Simulation summary

compound  symmetry  case  method  remark  mean atomic volume [A^3/atom]  experimental value
Nb3SnS5Se3  P3m1  P = 1.5 GPa  r2SCAN+rVV10  -  20.7  -
Ti8MoWRh6  I4/mmm  -  DFT-r2SCAN  -  15.0  -
Mg3BN3  P4/mmm  -  MACE-MPA-0 (machine-learned potential)  -  10.9  Mg3BN3 (P63/mmc): volume 12.46 Å³/atom (diffraction)
HfTiMoPd  P4mm  -  PET-OMat-S (machine-learned potential)  -  17.1  -
Cd3CaO4  Cmmm  (001) in-plane biaxial strain of +0.5%  PET-MAD-S 1.6 (machine-learned potential)  -  13.2  -
UCo3  R-3m  (0001) in-plane biaxial strain of +3%  CHGNet 0.3.0 (machine-learned potential)  -  13.7  -
C5H9NSe3S  P1  -  PBEsol+D3(BJ)  -  11.6  -
Ba2Co4Cu2As5  I4/mmm  -  DFT-PBE  -  18.6  -
InSb3S2Te4  Pm  (001) in-plane biaxial strain of -2%  HSE06+D3  -  29.6  -
Bi2TeO6  Aea2  (001) in-plane biaxial strain of +1.5%  DFT-r2SCAN  -  13.8  -
Al6GaP4As3  R3m  -  DFT-HSE06  -  21.5  -
PbZn5S6  P3m1  -  SevenNet-0 (machine-learned potential)  -  22.1  -
CuGaO2  Pna21  -2.4% uniaxial strain along [001]  DFT-PBEsol  -  11.6  unstrained CuGaO2 (Pna21): volume 11.90 Å³/atom (293 K, diffraction)
CuPdAu7  P-31c  -  PET-OMAD-S (machine-learned potential)  -  16.1  -
CaSi2  P42/mnm  -  DFT-PBEsol  -  30.1  CaSi2 (P-3m1): volume 22.25 Å³/atom (diffraction)
In2Pt  I4/mcm  -  DFT-PBEsol  -  20.0  In2Pt (Fm-3m): volume 21.48 Å³/atom (diffraction)
MgSc4Co5  P4/mmm  -  DFT-r2SCAN  -  14.6  -
Ta3W3Ti2  Immm  -  DFT-PBEsol  -  16.5  -
CdSnCl6  P312  -  PBEsol+D3  -  23.5  -
V2Pd2GeSi  Pmc2_1  -  DFT-HSE06  doubtful  15.0  -
CaZnSi  P6_3/mmc  (0001) in-plane biaxial strain of -2.25%  DFT-r2SCAN  -  20.6  -
CsPbI3  P4/mbm  -  DFT-PBEsol  -  47.2  CsPbI3 (Pnma): volume 44.51 Å³/atom (295 K, diffraction)
GeSe  F-43m  P = 2 GPa  r2SCAN+rVV10  -  29.2  GeSe (Pnma) at ambient pressure: volume 22.91 Å³/atom (diffraction)
BaSn2  Pnma  -  B3LYP  -  39.8  BaSn2 (P-3m1): volume 34.65 Å³/atom (293 K, diffraction)
Sc4PAsBi2  P2/m  (010) in-plane biaxial strain of -2%  MACE-MPA-0 (machine-learned potential)  -  22.6  -
Zr2Ti4GeAs2  Amm2  P = 1.5 GPa  MACE-MPA-0 (machine-learned potential)  -  17.4  -
AgAl5  P-3m1  -  DFT-r2SCAN  -  16.2  -
Fe5Pt4Ni  P4/mmm  under uniaxial strain of +0.75% in the [001] direction  DFT-r2SCAN  -  13.4  -
MgLi2SnS4  I-42m  -  DFT-PBEsol  -  21.7  -
CoPt3Al12  P4/mmm  -1.5% biaxial strain in the (001) plane  DFT-PBEsol  -  14.1  -
Zn2Ga3AlIn2  Immm  -  DFT-HSE06  -  19.4  -
NbS2  R-3m  under uniaxial strain of +4.5% in the [1-100] direction  rVV10  -  20.9  -